Computed values

* Ba2AgNb3O10 (I-4m2): DD-r2SCANH with spin-orbit coupling calculated E_g 2.91 eV
* Sr3Ti2O7 (P4/mmm): HSE06 calculated E_g 3.27 eV; vs experimental value: Sr3Ti2O7 (I4/mmm): band gap 3.44 eV (powder, 295 K, diffuse reflectance)
* CeRhAuSi (Cmcm), interstitial H: r2SCAN single-atom hydrogen binding energy in the host 0.09 eV, change in cell volume induced by one extra hydrogen atom 0.8 Å3, net spin moment change of the simulation cell after inserting one hydrogen atom 0.02 μ_B
* Li7MgCd4AlGe3O16 (P1): HSEsol calculated E_g 3.62 eV
* MnN (P4/mmm): r2SCAN modulus of elasticity in shear 122 GPa, Young's modulus of elasticity 300 GPa
* LiNi5Sn3 (Cmcm): r2SCAN heat of formation -0.11 eV atom⁻¹
* Ni7CuGe2Si2 (P-62m): r2SCAN modulus of elasticity in shear 47 GPa, Young's modulus of elasticity 129 GPa
* MgHf4Nb6Sn4C8 (P2/m), compare: mixture: LDA against the same mixture relaxed again LDA decomposition energy (compound minus competing-phase mixture) 15 meV per atom
* SrZrN2 (P4/nmm): HSE06 calculated E_g 2.31 eV
* LuRh2Pb (Fm-3m): PBEsol cell volume per atom 17.8 Å3/atom
* HoPt3 (Pm-3m): r2SCAN density 18.40 g/cm^3, energy above the convex hull of competing phases -108 meV per atom, DOS at the Fermi level 0.72 per eV per atom
* La3GaO (Pm-3m), (110) surface: r2SCAN WF 2.41 eV
* Ti13Se8S18 (P-3): r2SCAN+rVV10 modulus of elasticity in shear 28 GPa, Young's modulus of elasticity 69 GPa
* Mn5Si3B (P63/mcm): r2SCAN net magnetization 1.39 μB/atom
* CdIn2GeAs4 (I-42m): the study of doping limits (r2SCAN+rVV10, against HSE06's band edges) n-type doping limit (E_CBM − E_F) -0.29 eV, p-type pinning level E_pin − E_VBM 0.13 eV
* M-type GdTaO4: r2SCAN heat of formation -3.51 eV atom⁻¹
* Hf2N2S (P-3m1), hydrogen interstitial defect (H_i): the study of a defect (r2SCAN+rVV10, against HSE06's band edges) E_form (mid-gap Fermi level, growth conditions favoring the defect) 1.43 eV
* NaNi5Ge3 (P4/mmm): RPBE (remark: on (001)) DFT-RPBE potential of zero charge (pzc) -1.77 V, RPBE electric double-layer capacitance 14.9 μF/cm²
* CsNbTeO6 (P312): HSE06 calculated direct band gap 3.54 eV
* Ag15InAl16Se24S8 (P1): r2SCANh density 4.70 g/cm^3, energy above the convex hull of competing phases 25 meV per atom
* Sc3Ni7B2 (P63/mmc): r2SCAN cell volume per atom 11.9 Å3/atom
* CsRh10Al8Te2 (Amm2): r2SCAN (remark: the magnetic order is undecided) largest site-resolved magnetic moment 0.09 μ_B, magnetization 0.01 T, magnitude of the spin polarisation P at the Fermi energy 11 %, energy of the lowest non-ferromagnetic order relative to the ferromagnetic state 1 meV per magnetic atom
* PbLa2O4 (R-3m): r2SCAN+U incompressibility 112 GPa
* FeCo3Al2 (P4/mmm): r2SCAN modulus of elasticity in shear 124 GPa, Young's modulus of elasticity 306 GPa
* CuAlSi2P4 (I-4), (103) surface: r2SCAN+rVV10 (remark: may be polar) E_surf 1.29 J m⁻²
* Sr2BN2F (Pnma), (111) surface: r2SCAN E_surf 0.78 J m⁻²
* La2EuZnO5 (I4/mcm): HSE06 calculated E_g 2.65 eV
* Ra3MgAu5 (Pmmn): r2SCAN density 10.19 g/cm^3, energy above the convex hull of competing phases 2 meV per atom, cohesive energy E_c 3.28 eV atom⁻¹, DOS at the Fermi level 0.45 per eV per atom
* Fe2SbAs3 (P21): r2SCAN+rVV10 largest site-resolved magnetic moment 1.94 μ_B, magnetization 0.00 T, magnitude of the spin polarisation P at the Fermi energy 0.00 %, energy of the lowest non-ferromagnetic order relative to the ferromagnetic state -43 meV per magnetic atom
* Se5S (C2): HSE06 calculated E_g 1.75 eV
* BaSn2P2 (R-3m): r2SCAN+rVV10 cell volume per atom 27.4 Å3/atom
* CuSiO3 (Pmma): r2SCAN+rVV10 net magnetization 0.00 μB/atom